First-principles data

Calculations on Ta5WCo6 (space group Immm) with r²SCAN (remark: doubtful: a missing or small moment may come from starting with too little spin, or none) yield an average DOS within approximately ±0.4 eV of the Fermi level of 0.903 states/eV per atom, a GH of 54.85 GPa and a Young's modulus (Voigt–Reuss–Hill average) of 153.3 GPa. Calculations on CaMg3Ti4N8 (space group P1) with HSE06+BSE yield a binding energy of the lowest Q = 0 exciton of 0.439 eV, an EX (lowest bright state) of 3.337 eV and a n_BSE(589 nm) of 2.701. Calculations on Pt2NiAl4 (space group R-3m) with HSE yield an average volume per atom of 14.8 Å³ per atom. With HSE06+D3(BJ), we obtain for C16H11ClO (space group P1) (biaxial ε∥ = -1%, (001) plane) (remark: doubtful) a conduction-band effective mass of 5.58 m₀. As measured, Ba2BiTaO6 (R-3) has a band gap of 3.2 eV (film, 40 nm, optical absorption). Calculations on monoclinic Ba2BiTaO6 (under uniaxial strain of -1.5% in the [010] direction) with GGA-PBEsol yield a computed direct band gap of 2.319 eV. With HSE, we obtain for La3CeCu2O8 (space group Amm2) (under 4 GPa) a highest spin magnetic moment among all atomic sites of 0.042 Bohr magnetons. With HSE, we obtain for ScZr8 (space group P6/mmm) (remark: doubtful: it includes the strain energy of another functional's geometry) a formation enthalpy of -0.03 eV atom⁻¹. With PET-MAD-S 1.6 (machine-learned potential), we obtain for Sn7S6Te (space group R-3m) an average volume per atom of 25.7 Å³ per atom. Calculations on an ultrathin sheet of WMoS3Se (uniaxially strained in-plane by -1%, normal to a shortest lattice vector) with GGA-PBEsol yield a frequency of the lowest Γ-point optical mode (negative values denote imaginary frequencies) of 128.1 cm⁻¹. With r²SCAN+rVV10, we obtain for PbHgSe2 (space group Amm2) (under 1 GPa) an average DOS within approximately ±0.2 eV of the Fermi level of 0.263 states/eV per atom and an average electron speed at the Fermi level of 4.458 10⁵ m/s. Calculations on PbCd3Se2S2 (space group P1) (68% unlike-species pairs, P1 ordering) with HSE yield a computed band gap Eg of 1.97 eV. Calculations on IrMn (space group P4/mmm) with BLYP+SOC yield an average DOS within approximately ±0.4 eV of the Fermi level of 0.996 states/eV per atom, a highest spin magnetic moment among all atomic sites of 2.001 Bohr magnetons and a magnitude of the largest atomic orbital magnetic moment of 0.097 Bohr magnetons. Calculations on C10H10O2S2 (space group C2/c) (biaxial ε∥ = -0.75%, (010) plane) with r²SCAN+D3(BJ) yield a computed band gap Eg of 3.75 eV. Calculations on La2PtCuAl4 (space group Amm2) with r²SCAN (remark: without LO-TO splitting) yield a highest-frequency Γ mode without LO–TO splitting of 361 cm⁻¹. With BEEF-vdW, we obtain for PtPd2Zn6 (space group C2/m) (biaxial ε∥ = -0.75%, (001) plane) an average DOS within approximately ±0.2 eV of the Fermi level of 0.258 states/eV per atom. With GGA-PBEsol, we obtain for a sheet of CuCl2 a cell length a of 3.229 Å, a mean nearest-neighbour (NN) spacing of 2.253 Å and an out-of-plane distance between the outermost atoms of 2.728 Å.